Computed values

GGA-PBEsol gives trigonal RbMoTeO6 (P312) (-0.5% strain applied along the [0001] axis) a volume of 16.8 Å³/atom. MACE-MPA-0 (machine-learned potential) gives orthorhombic Ba2BiSb2 (Immm) a volume of 37.4 Å³/atom. Experimentally, it has a volume of 36.55 Å³/atom (293 K, diffraction). GGA-PBEsol predicts that KMgBO3 (C2/c) has a volume of 11.6 Å³/atom. In the lab, KMgBO3 (P213) shows a volume of 13.30 Å³/atom (295 K, diffraction). GGA-PBEsol gives Sn3Si4C3 (R3m) (+2% biaxial strain in the (0001) plane) a volume of 18.0 Å³/atom. r²SCAN gives GaAl3N3As (Pm) a volume of 13.2 Å³/atom. r²SCAN gives orthorhombic CdBe4S2Se3 (Imm2) (+1.5% strain applied along the [010] axis) a volume of 18.1 Å³/atom. r²SCAN gives orthorhombic ordered Cd0.5Mg0.5S (Pmn2_1) a volume of 24.0 Å³/atom. PET-OMat-S (machine-learned potential) predicts that trigonal Co3AlNi2 (P3m1) has a volume of 11.3 Å³/atom. GGA-PBEsol predicts that Fr2BaSrF6 (Fm-3m) (+1% biaxial strain in the (111) plane) has a volume of 23.6 Å³/atom. MACE-MPA-0 (machine-learned potential) predicts that Ba3Sb2O8 (R-3m) has a volume of 18.2 Å³/atom. r²SCAN gives FeIr5 (Cmmm) (+1.2% uniaxial strain along [100]) a volume of 14.0 Å³/atom. r²SCAN predicts that MgHg2ZnSe4 (R3m) has a volume of 26.9 Å³/atom. BEEF-vdW gives orthorhombic ordered WSi0.75Ge1.25 (Imm2) (external pressure of 10 GPa) a volume of 14.1 Å³/atom. GGA-PBEsol gives orthorhombic ordered Sn0.125Si0.875 (Pmm2) (external pressure of 1 GPa) a volume of 21.3 Å³/atom. r²SCAN gives rhombohedral Cs3KBeBi2 (R3m) a volume of 50.5 Å³/atom. r²SCAN gives rhombohedral Mg2AsH (R-3m) a volume of 21.8 Å³/atom.